First-principles data

Q: What does DFT (LDA) give for trigonal Ti6Y2N in P-3m1, No. 164 (at 3 GPa)?
A: The theoretical Eg is 0.00 eV.

Q: What does DFT (PBEsol) give for trigonal Mn2Co3Ge in P-3m1, No. 164 (at 6 GPa)?
A: The theoretical Eg is 0.00 eV.

Q: What does HSE06+D3 give for ReMoVSe5Te in Cm (+3.6% shear strain between [010] and [100]) (remark: doubtful: the k-points may have missed a band edge, or a crossing of bands)?
A: The theoretical Eg is 1.22 eV.

Task: estimate the PBEsol+DMFT result for orthorhombic FeAu2In in Pmmm, No. 47 (+3% uniaxial strain along [100], other dimensions held).
Answer: theoretical Eg 0.00 eV

Task: estimate the hybrid DFT (HSE06) result for monoclinic Y2InAlN4 in C2/m, No. 12.
Answer: theoretical Eg 2.63 eV

Task: estimate the hybrid DFT (HSE06) result for monoclinic Sr3Ca3HfO8 in C2/m, No. 12 (+2% uniaxial strain along [001], other dimensions held).
Answer: theoretical Eg 5.33 eV

Task: estimate the HISS+SOC result for rhombohedral Ge2SSe in R3m, No. 160.
Answer: theoretical Eg 0.72 eV
When Ge2SSe (alloy, Pnma) is measured, the band gap is 1.28 eV (optical absorption).

Q: What does HSEsol give for hexagonal TiCrP in P-62m, No. 189?
A: The theoretical Eg is 0.00 eV.

Task: estimate the HSE06+D3(BJ) result for monoclinic C8H8BrNSe2 in P2_1, No. 4.
Answer: theoretical Eg 2.11 eV

Task: estimate the PBEsol+U result for tetragonal zinc telluride (ZnTe) in P4_2/mnm, No. 136 (+4.5% shear strain between [110] and [001]).
Answer: theoretical Eg 1.54 eV
In the lab, unstrained ZnTe (F-43m) shows a band gap of 2.26 eV.

Q: What does hybrid DFT (HSE06) give for Cu2HgSiSeS2Te in Cm?
A: The theoretical Eg is 1.18 eV.

Q: What does HSEsol give for Cr3GaC2 in P63/mmc (+1% uniaxial strain along [11-20], other dimensions held)?
A: The theoretical Eg is 0.00 eV.

Task: estimate the HSE06+D3 result for trigonal Bi2S2ICl in P3m1, No. 156 (on the lattice of Bi2Se2ICl).
Answer: theoretical Eg 1.53 eV

Q: What does AM05 give for monoclinic KAgO2 in C2/m, No. 12?
A: The theoretical Eg is 0.89 eV.

Q: What does hybrid DFT (HSE06) give for YIr2GeP in I4mm?
A: The theoretical Eg is 0.00 eV.

Task: estimate the hybrid DFT (HSE06) result for R-diniobium pentoxide.
Answer: theoretical Eg 3.80 eV
Measurements on Nb2O5 (orthorhombic, Pbam) find a band gap of 3.5 eV.